## tin carbide (Fm3̄m)
r2SCAN+rVV10 results
transport spin polarization (negative if minority spins dominate): 0.00 %
RMS Fermi velocity vF,rms: 7.01 10⁵ m/s
smallest principal plasma frequency: 6.53 eV
resistivity–MFP product: 9.4 10⁻¹⁶ Ω m²
ρ0λ along the optimal transport axis: 9.4 10⁻¹⁶ Ω m²
resistivity times electron mean free path along the axis where the product is largest: 9.4 10⁻¹⁶ Ω m²

## Fe7Co4Ga (P4/mmm), double counting: fixed, bands: r2scan, kelvin: 600
r2SCAN+DMFT at 600 K with a fixed double counting results
resistivity change with the assumed scattering rate scaled by 0.1: 5 %
paramagnetic PF (DMFT, 600 K): 0.3 μW/(cm K²)
κel (DMFT, PM phase, T = 600 K): 13.5 W/(m·K)

## ZnSnSbP (Cc)
r²SCAN results
mass density: 5.24 g/cm^3
ΔE vs. competing phases: 27 meV atom⁻¹
E_coh per atom: 2.82 eV per atom

## Ta₃NbSe₂ (P4mm)
vdW-DF-cx results
mass density: 11.92 g/cm^3
ΔE vs. competing phases: 4 meV atom⁻¹
density of states at the Fermi level: 0.58 per eV per atom

## YAP (yttrium orthoaluminate), (010) face
r²SCAN results
surface energy: 1.68 J m-2

## Rh3Pb2S2 (R-3m)
r²SCAN results
computed band gap: 0.00 eV

## SrCa₃O₄ (Cmmm)
r²SCAN results
magnetic moment per atom: 0.00 Bohr magnetons per atom

## La₂Ag₅Cd₅ (Pmmm)
linear response in r2SCAN results
electron-phonon coupling strength: 0.49

## KV3O7 (C2/m)
HSE06 results
computed band gap: 1.86 eV

## Cu₂NiO₃ (I4/mmm)
r²SCAN results
G-modulus: 51 GPa
modulus of elasticity in tension: 135 GPa

## CaSc₃AsSe₃ (Pm3̄m)
r²SCAN results
B0: 79 GPa

## Cu₂CdGeTeS₃ (Cm)
Boltzmann equation in r2SCAN results
wave-like tunneling fraction of the lattice thermal conductivity at 300 K calculated with r2SCAN: 2.56 %
r2SCAN Boltzmann-transport lattice thermal conductivity anisotropy (highest/lowest direction) at 300 K: 1.22
κ_lat along the lowest-conductivity axis (T = 300 K, BTE, r²SCAN): 3.22 W/(m·K)
mean relative phonon linewidth at 300 K (r2SCAN): 2.9 %
mean κ_lat at T = 300 K obtained by solving the phonon Boltzmann equation with r2SCAN force constants: 3.59 W/(m·K)

## chalcopyrite cadmium germanium phosphide
perturbation theory (r2SCAN) results
high-frequency dielectric constant used as input to AMSET: 10.8

## Sr₃Ag₁₁ (Immm)
G0W0 from r2SCAN results
inelastic lifetime τ of 2 eV electrons in the G0W0 approximation: 6.4 fs
G₀W₀ IMFP for 2 eV electrons: 2.5 nm
G₀W₀ IMFP for 5 eV electrons: 0.6 nm
τh at 2 eV (G₀W₀): 6.4 fs
inelastic mean free path (IMFP) of 2 eV holes from G₀W₀: 4.2 nm

## InAsS₃ (Cmc2₁), (010) face
r2SCAN+rVV10 results
surface energy: 0.14 J m-2

## Y₃AlO₆ (Cmc2₁)
HSE06 results
formation enthalpy: -3.58 eV per atom

## NiPtF6 (R-3), temperature: 300
HSE06 results
remark: without scattering by spins
HSE06 BTE lattice thermal conductivity κL in the best-conducting direction at 300 K: 12.13 W/(m·K)
Tr(κL)/3 of the isotope-pure crystal at 300 K from the phonon Boltzmann equation with HSE06: 9.60 W/(m·K)
lattice thermal conductivity along the a axis at 300 K from the Boltzmann transport equation with HSE06: 8.29 W/(m·K)
b-axis lattice thermal conductivity at 300 K (HSE06, phonon BTE): 8.29 W/(m·K)
BTE-predicted c-direction phonon thermal conductivity κph at 300 K in HSE06: 12.13 W/(m·K)

## Sr₂Cu₂ThSe₅ (C2/m)
r2SCAN+rVV10 results
formation enthalpy: -1.62 eV per atom

## FeZn₂ (Cmcm)
r²SCAN results
magnetic moment per atom: 0.85 Bohr magnetons per atom

## Au₄Al₃ (I4/mmm)
time-dependent r2SCAN results
TDDFT principal electron energy-loss peak position: 20.0 eV

## Pt₃In₇ (Im3̄m)
PBEsol results
average volume per atom: 21.1 Å³ per atom
experiment: volume 20.95 Å³/atom (293 K, diffraction)

## ZnAl₃ (Pm3̄m), (311) face
r²SCAN results
surface energy: 1.02 J m-2

## Sr₄Cu₃Mn₂O₄Se₄ (Ibam)
r²SCAN results
average volume per atom: 17.3 Å³ per atom

## Li2Ni12Si7 (P-6), (11-20) surface, no spin
r²SCAN results
surface energy: 1.81 J m-2